Q: What does r2SCAN give for the (11-20) facet of InGaTe2 (space group R3m)?
A: The surface energy per unit area is 0.49 J/m2.

Experimentally, RuB2 (Pmmn) has a band gap of 0 eV (a metal, no gap).
Task: estimate the optB86b-vdW result for RuB2 (space group R-3m).
Answer: calculated bandgap 0.00 eV

Q: What does r2SCAN give for W2Si3O12 (space group P321)?
A: The cell volume per atom is 14.7 A^3/atom.

Task: estimate the r2SCAN result for Hf2FeCo (space group Fm-3m).
Answer: magnetic moment 0.29 Bohr magnetons per atom

Task: estimate the r2SCAN result for the (001) facet of YTa2N4 (space group Cmcm).
Answer: surface energy per unit area 1.87 J/m2

Task: estimate the r2SCAN result for La2Cu3Ga5 (space group P4mm).
Answer: phonon contribution to the resistivity at room temperature along the best-conducting axis 18.50 μΩ cm, electrical resistivity anisotropy ratio (max/min) 2.06, phonon contribution to the resistivity at 77 K (Ziman formula, r2SCAN meta-GGA) 4.20 μΩ cm, r2SCAN relative temperature coefficient of the electron-phonon resistivity, d(ln ρ)/dT, at room temperature 0.350 % per K, electron transport lifetime τ_tr at room temperature (Drude model, r2SCAN) 9.5 fs and intraband plasma energy at the r2SCAN level 4.79 eV

Task: estimate the r2SCAN result for BaDy2O4 (space group Pnma).
Answer: cell volume per atom 15.6 A^3/atom

Q: What does r²SCAN+rVV10 give for Hg3HfTe2Br6 (space group P-3m1)?
A: The magnetic moment is 0.00 Bohr magnetons per atom.

Q: What does r²SCAN+U give for Ni5Ge4O13 (space group C2)?
A: The formation energy is -1.57 eV per atom.

Task: estimate the r²SCAN+rVV10 result for InAlN2 (space group Pna21).
Answer: formation energy -0.90 eV per atom

Q: What does G₀W₀@HSE06 with spin-orbit coupling give for LiBa2AlSi2 (space group Ibam)?
A: The signed inversion gap at the G0W0 level (negative when bands are inverted) is -0.24 eV and the G0W0 class margin is 0.24 eV.

Q: What does DD-r²SCANH give for CoAl(BO3)2 (space group P21/c)?
A: The calculated bandgap is 4.56 eV.

Q: What does vdW-DF-cx give for 3R-WSe2?
A: The magnetic moment is 0.00 Bohr magnetons per atom.

Task: estimate the r2SCAN result for ZnGa4ON4 (space group P63mc).
Answer: r2SCAN-BTE phonon thermal conductivity at room temperature, maximised over all directions 88.05 W/(m K)

Task: estimate the r2SCAN result for V6GaSi (space group Pm-3).
Answer: shear modulus G 76 GPa and Young's modulus E 202 GPa

Q: What does r²SCAN+rVV10 give for LiIn2S4 (space group Fd-3m)?
A: The mass density is 4.00 g/cm^3, the energy relative to competing phases is 151 meV/atom, the cohesive energy (E_coh) is 3.52 eV per atom and the N(E_F) is 0.54 per eV per atom.